First-principles data

compound & space group & system & method & remark & result & experimental value \\
\hline
cubic NbNiCd & #216 & - & TPSS & - & electronic DOS in a window of about ±0.2 eV centered on the Fermi energy 1.616 states/eV per atom; average vF 2.024 10⁵ m/s & - \\
rhombohedral Rb3LaCl6 & #148 & - & r2SCAN+D3(BJ)-ATM & - & static εr 5.8 & - \\
trigonal GaAl3AsSb3 & #156 & +1.2% uniaxial strain along [0001] & DFT-PBEsol & without LO-TO splitting & highest Γ-point phonon frequency 342 1/cm & - \\
tetragonal Sb4AlN5 & #119 & - & DFT-HSE06 & - & electronic DOS in a window of about ±0.2 eV centered on the Fermi energy 0.307 states/eV per atom & - \\
rhombohedral WAu4 & #166 & - & DFT-r2SCAN & - & mass density 18.90 g cm⁻³; average distance from each atom to its closest neighbor 2.848 angstrom; a 2.872 angstrom; unit-cell edge length c 35.85 angstrom; average distance from the Au site to its 12 nearest neighbors 2.900 angstrom & - \\
cubic TaCr2Mn & #216 & -1.2% biaxial strain in the (111) plane & DFT-HSE06 & - & lowest zone-center optical phonon frequency (negative if imaginary) 215.4 1/cm & - \\
rhombohedral Al2CO & #166 & - & vdW-DF & - & compression modulus 171 GPa & - \\
tetragonal CdZnTe2 & #122 & - & bond-order (force field) & - & V/N 30.5 A^3/atom & - \\
hexagonal MnCoGe & - & +3% uniaxial strain along [11-20] & DFT (LDA) & - & V/N 11.5 A^3/atom & - \\
cubic SbRh3 & #221 & on the lattice of VRh3 & DFT-r2SCAN & - & average distance from each atom to its closest neighbor 2.668 angstrom; average distance from the Sb site to its 12 nearest neighbors 2.668 angstrom & - \\
tetragonal CsAgH2I4 & #97 & on the lattice of CsKH2I4 & TPSSh & - & theoretical energy band gap 1.72 eV & - \\
rhombohedral HgCdSTe & #160 & - & DFT-PBEsol & - & lowest zone-center optical phonon frequency (negative if imaginary) 23.43 1/cm; average lattice thermal conductivity at 300 K 1.335 W m-1 K-1; phonon thermal conductivity perpendicular to the c-axis at 300 K 1.393 W m-1 K-1; direction-averaged lattice contribution to the thermal conductivity at 300 K with every element isotopically pure 1.342 W m-1 K-1 & - \\
orthorhombic Ti2SiGe & #38 & - & DFT-r2SCAN & - & electron-phonon coupling constant λ 0.154; 300 K electron mean free path 12.22 nm & - \\
trigonal CaLaPd2As2 & #164 & - & r2SCAN-L & - & heat of formation -1.17 eV atom⁻¹ & - \\
ZrS2 & P63mc & -1.5% biaxial strain in the (0001) plane & rev-vdW-DF2 & - & lowest zone-center optical phonon frequency (negative if imaginary) 22.94 1/cm & - \\
Ta2Co & I4/mcm & +2% biaxial strain in the (110) plane & optB88-vdW & doubtful: the average over energy may be far from the value at the Fermi level itself, and can even change the other way & electronic DOS in a window of about ±0.2 eV centered on the Fermi energy 0.872 states/eV per atom & - \\
trigonal Ag2GaAlO4 & #164 & - & PET-MAD-S 1.6 (machine-learned potential) & - & polycrystalline shear modulus in the Voigt-Reuss-Hill approximation 53.60 GPa; aggregate Young's modulus Y (VRH) 144.3 GPa; c11 273.5 GPa; c12 87.61 GPa; c13 67.43 GPa; c33 437.9 GPa & - \\
tetragonal IrIn6 & #123 & +3% biaxial strain in the (110) plane, other dimensions held & OFR2 & - & electronic DOS in a window of about ±0.2 eV centered on the Fermi energy 0.503 states/eV per atom & - \\
NiCu2Pt & P4/mmm & on the lattice of NiCu2In & DFT (LDA) & - & theoretical energy band gap 0.00 eV & - \\
tetragonal AuCuIn2Te4 & #82 & - & BEEF-vdW & - & compression modulus 38 GPa & - \\
tetragonal SrPd2P4 & #139 & - & WC & - & V/N 19.2 A^3/atom & - \\
zinc-blende CdSe & F-43m & +2% biaxial strain in the (110) plane, other dimensions held & DFT (LDA) & - & strain energy 7.939 meV/atom; avg. in-plane stress (+ = tension) 2.418 GPa & - \\
tetragonal PbHg4Se4Te & #119 & - & DFT-PBEsol & without LO-TO splitting & highest Γ-point phonon frequency 160 1/cm & - \\
Sr3V2O8 & R-3m & - & rev-vdW-DF2 & - & V/N 14.2 A^3/atom & volume 14.10 Å³/atom (diffraction) \\